Simulation summary

Q: What does PBE+D3 give for MgZn2O3 [P3m1] (-3% biaxial strain in the (0001) plane)?
A: The calculated band gap is 1.22 eV.
Measurements on MgZn2O3 (alloy, P63mc) find a band gap of 3.99 eV (film, optical transmission).

Task: estimate the LDA result for GaSiGe2 [No. 1] (P1 ordered phase, 50% dissimilar pairs).
Answer: calculated band gap 0.00 eV